Computed values

Task: estimate the Stillinger-Weber (force field) result for monoclinic Cd4SSeTe2 (Pm) (+1.5% biaxial strain in the (001) plane) (remark: without LO-TO splitting).
Answer: ω_max(Γ) 336 cm^-1

Task: estimate the MACE-MPA-0 (machine-learned potential) result for tetragonal Sn5S2SeTe2 (I4mm) (remark: without LO-TO splitting).
Answer: ω_max(Γ) 219 cm^-1

Task: estimate the DFT (PBEsol) result for L12 ZrRh3 (Pm-3m) (remark: without LO-TO splitting).
Answer: ω_max(Γ) 215 cm^-1

Q: What does DFT (PBEsol) give for orthorhombic Ti2CdSi (Pmmm) (remark: without LO-TO splitting)?
A: The ω_max(Γ) is 314 cm^-1.

Q: What does PET-OMat-S (machine-learned potential) give for SrCaPbFeO6 (F-43m) (remark: without LO-TO splitting)?
A: The ω_max(Γ) is 617 cm^-1.

Task: estimate the EAM (force field) result for orthorhombic Fe2PtPd3Ni2 (Amm2) (remark: without LO-TO splitting).
Answer: ω_max(Γ) 248 cm^-1

Task: estimate the DFT (PBEsol) result for LiMgPdHg (F-43m) (remark: doubtful; without LO-TO splitting).
Answer: ω_max(Γ) 318 cm^-1

Q: What does DFT (r2SCAN) give for MgZnSSe (P3m1) (remark: without LO-TO splitting)?
A: The ω_max(Γ) is 350 cm^-1.

Task: estimate the DFT (PBEsol) result for cubic MgAl2 (Fd-3m) (+1.5% biaxial strain in the (001) plane, other dimensions held) (remark: without LO-TO splitting).
Answer: ω_max(Γ) 419 cm^-1

Q: What does rev-vdW-DF2 give for 1T-PtSe2 (P-3m1) (remark: without LO-TO splitting)?
A: The ω_max(Γ) is 216 cm^-1.

Q: What does GFN1-xTB (tight binding) give for tetragonal CoNiSi4 (P4/mmm) (at 1.5 GPa) (remark: without LO-TO splitting)?
A: The ω_max(Γ) is 363 cm^-1.

Task: estimate the SevenNet-l3i5 (machine-learned potential) result for trigonal ordered In0.5Ga0.5N (P3m1) (+2% biaxial strain in the (0001) plane, other dimensions held) (remark: without LO-TO splitting).
Answer: ω_max(Γ) 589 cm^-1

Q: What does DFT-LDA give for rhombohedral TiInO3 (R3c) (remark: without LO-TO splitting)?
A: The ω_max(Γ) is 690 cm^-1.

Q: What does DFT (PBE) give for cubic EuCu (Pm-3m) (remark: without LO-TO splitting)?
A: The ω_max(Γ) is 119 cm^-1.

Task: estimate the vdW-DF-cx result for monoclinic LiAsBr4 (C2/m) (remark: without LO-TO splitting).
Answer: ω_max(Γ) 313 cm^-1

Task: estimate the MACE-MPA-0 (machine-learned potential) result for monoclinic Ti3IrSi4 (Pm) (remark: without LO-TO splitting).
Answer: ω_max(Γ) 372 cm^-1

Task: estimate the SevenNet-0 (machine-learned potential) result for monoclinic Hg4SSeTe2 (Pm) (remark: without LO-TO splitting).
Answer: ω_max(Γ) 222 cm^-1

Task: estimate the r²SCAN+D3(BJ) result for 3R-TaS2 (at 2 GPa) (remark: without LO-TO splitting).
Answer: ω_max(Γ) 415 cm^-1
In experiments on TaS2 (2H, P63/mmc) at ambient pressure, the highest zone-centre phonon is 404 cm⁻¹ (single crystal, 300 K, Raman spectroscopy).

Q: What does DFT (PBEsol) give for tetragonal RuIrSi4 (P4/mmm) (remark: without LO-TO splitting)?
A: The ω_max(Γ) is 325 cm^-1.

Task: estimate the PET-MAD-S 1.6 (machine-learned potential) result for tetragonal ordered Hf0.5Ti0.5N (P4/nmm) (remark: without LO-TO splitting).
Answer: ω_max(Γ) 599 cm^-1

Task: estimate the DFT-LDA result for MgO (-2.4% uniaxial strain along [111]) (remark: without LO-TO splitting).
Answer: ω_max(Γ) 432 cm^-1
Experimentally, unstrained MgO (rocksalt, Fm-3m) has a highest zone-centre phonon of 396 cm⁻¹ (single crystal, 300 K, infrared spectroscopic ellipsometry).

Task: estimate the GFN1-xTB (tight binding) result for hexagonal ordered Ge0.25Si0.75 (P-6m2) (-0.75% biaxial strain in the (11-20) plane) (remark: without LO-TO splitting).
Answer: ω_max(Γ) 450 cm^-1
When Ge0.25Si0.75 (diamond-type random alloy, Fd-3m) is measured, the highest zone-centre phonon is 502 cm⁻¹ (film, 300 K, Raman scattering).

Q: What does DFT (r2SCAN) give for orthorhombic NiAl2 (Immm) (-2.4% biaxial strain in the (001) plane, other dimensions held) (remark: without LO-TO splitting)?
A: The ω_max(Γ) is 476 cm^-1.

Task: estimate the DFT (PBEsol) result for tetragonal IrCu2 (I4/mmm) (remark: without LO-TO splitting).
Answer: ω_max(Γ) 244 cm^-1